DFT-PBE gives C₂HfTi [R3̄m, #166] a volume of 11.4 Å^3/atom. In the lab, Mg2SiO4 (Pnma) at ambient pressure shows a highest zone-centre phonon of 975 cm⁻¹ (293 K, polarized Raman spectroscopy). DFT-PBEsol predicts that forsterite (Mg2SiO4) [Pnma] (at 6 GPa) (remark: without LO-TO splitting) has a highest Γ-point phonon frequency of 996 cm-1. DFT-PBEsol predicts that N₃VZr₂ [Immm, #71] has a volume of 10.9 Å^3/atom. Stillinger-Weber (force field) gives Cd₂STe [P3m1, #156] (-1% uniaxial strain along [11-20]) a volume of 29.0 Å^3/atom. PBE+D3(BJ) predicts that NZn₂ [R3̄m, #166] has a theoretical density of 6.668 g/cm³, an average nearest-neighbor distance of 2.115 Å, a length of lattice vector a of 3.158 Å, a lattice parameter c of 12.52 Å and an avg. NN distance at the Zn site (3 neighbors) of 2.115 Å. DFT-PBEsol gives cobalt tetraphosphide [Immm, #71] (remark: without LO-TO splitting) a highest Γ-point phonon frequency of 364 cm-1. As measured, MgO3Zn2 (alloy, P63mc) has a band gap of 3.99 eV (film, optical transmission). PBE0 gives MgO₃Zn₂ [P3m1, #156] (P3m1 order with 33% unlike pairs) a calculated energy band gap of 3.61 eV. DFT-PBEsol predicts that NbSi₈TiV₂ [Pmm2, #25] (+1% biaxial strain in the (001) plane) has a D(E) averaged from about 0.4 eV below to about 0.4 eV above EF of 0.547 states/eV per atom. DFT-PBEsol gives In2AlGaO6 [R3] (at 12 GPa) (remark: doubtful) a directionally averaged hole effective mass (harmonic mean) of 1.642 m₀. DFT-PBEsol gives Al₃InP₄ [P4̄3m, #215] (+1% biaxial strain in the (001) plane, other dimensions held) a lowest optical phonon frequency at Γ (imaginary shown as negative) of 94.35 cm-1. GFN1-xTB (tight binding) gives fluorite-type cobalt disilicide [Fm3̄m, #225] (+2.25% shear strain between [110] and [001]) an energy difference ΔE with respect to the unstrained lattice of 1.279 meV/atom and a shear stress σs of 1.254 GPa. GFN1-xTB (tight binding) gives zincblende indium(III) nitride (+3% biaxial strain in the (111) plane, other dimensions held) an energy difference ΔE with respect to the unstrained lattice of 15.96 meV/atom and a mean in-plane stress σ∥ (positive = tensile) of 4.647 GPa. MACE-MPA-0+D3(BJ) (machine-learned potential) predicts that B20 GeRu [P2₁3, #198] (+1.5% biaxial strain in the (001) plane, other dimensions held) (remark: without LO-TO splitting) has a highest Γ-point phonon frequency of 281 cm-1. When CdGeP2 (I-42d) is measured, the formation enthalpy is -97.2 kJ/mol. AM05 predicts that cadmium germanium diphosphide [R3m, #160] (remark: doubtful: it includes the strain energy of another functional's geometry) has a ΔHf of 0.05 eV/atom. DFT (r2SCAN) predicts that a 2D sheet of cadmium(II) chloride (+1% biaxial strain in its plane) has an E_vac − E_CBM of 3.76 eV. Experiment gives NiTiO3 (R-3) a volume of 10.11 Å³/atom (diffraction). DFT-PBEsol predicts that LiNbO3-type nickel titanium oxide has a volume of 9.8 Å^3/atom. DFT-PBE predicts that BiRbS₂ [R3̄m, #166] (remark: doubtful) has a directionally averaged hole effective mass (harmonic mean) of 0.964 m₀. DFT (LDA) gives C₄MgNbOs₂ [P4mm, #99] a D(E) averaged from about 0.2 eV below to about 0.2 eV above EF of 0.311 states/eV per atom. As measured, Bi2GeTe4 (R-3m) has a formation enthalpy of -149.8 kJ/mol (powder, 298 K, EMF of concentration cells). DFT-PBE gives Bi₂GeTe₄ [I4̄m2, #119] a ΔHf of -0.06 eV/atom. DFT-PBEsol predicts that SSe₃TiW [P3m1, #156] (-1.5% biaxial strain in the (0001) plane) has a calculated energy band gap of 0.00 eV. MACE-MPA-0 (machine-learned potential) gives BiCuInZr [P4/nmm, #129] (-2% biaxial strain in the (001) plane) an energy difference ΔE with respect to the unstrained lattice of 7.834 meV/atom and a mean in-plane stress σ∥ (positive = tensile) of -3.011 GPa. DFT (r2SCAN) gives MnP-type nickel monogermanide a D(E) averaged from about 0.2 eV below to about 0.2 eV above EF of 0.253 states/eV per atom. DFT-PBEsol predicts that Au₂BaCaSi₂ [Pmm2, #25] (-1.5% uniaxial strain along [001]) has a volume of 24.2 Å^3/atom. MACE-MPA-0 (machine-learned potential) predicts that AgBiMg₂O₄ [Pmc2₁, #26] has a ΔHf of -1.61 eV/atom. DFT-PBEsol predicts that ZrGa2-type Al₂Ti (+1.5% biaxial strain in the (001) plane, other dimensions held) has an average nearest-neighbor distance of 2.742 Å, a shortest Ti nearest-neighbour distance of 2.748 Å and a maximum first-shell Ti–neighbour separation r_max of 3.041 Å. DFT-PBE gives GeO₂Pd [P4/mmm, #123] a compression modulus of 120 GPa. DFT (r2SCAN) predicts that CCrNRu [P6₃mc, #186] (at 7.5 GPa) has a length of lattice vector a of 2.776 Å, a lattice parameter c of 10.72 Å, a theoretical density of 8.309 g/cm³, an average nearest-neighbor distance of 1.987 Å, a shortest C nearest-neighbour distance of 2.049 Å and a maximum first-shell C–neighbour separation r_max of 2.113 Å. hybrid DFT (HSE06) gives aluminium niobate [P4̄m2, #115] a calculated energy band gap of 3.68 eV. DFT-PBE gives MoS₄Se₂W₂ [Cm, #8] a calculated energy band gap of 0.89 eV. DFT-PBEsol predicts that Bi₂CsF₈Rb [P2/m, #10] (+1% biaxial strain in the (010) plane) has a length of lattice vector a of 7.316 Å, a unit cell dimension b of 4.138 Å, a lattice parameter c of 7.955 Å, a theoretical density of 5.712 g/cm³, an average nearest-neighbor distance of 2.407 Å and a shortest F nearest-neighbour distance of 2.236 Å. HSE06@PBE predicts that a sheet of MgP2SnS6 (+0.8% biaxial strain in its plane) has an E_vac − E_CBM of 3.54 eV. DFT-PBEsol predicts that Ga2PSb [R3m] (-1% biaxial strain in the (0001) plane) has a D(E) averaged from about 0.2 eV below to about 0.2 eV above EF of 0.042 states/eV per atom, an energy difference ΔE with respect to the unstrained lattice of 2.319 meV/atom and a mean in-plane stress σ∥ (positive = tensile) of -1.456 GPa.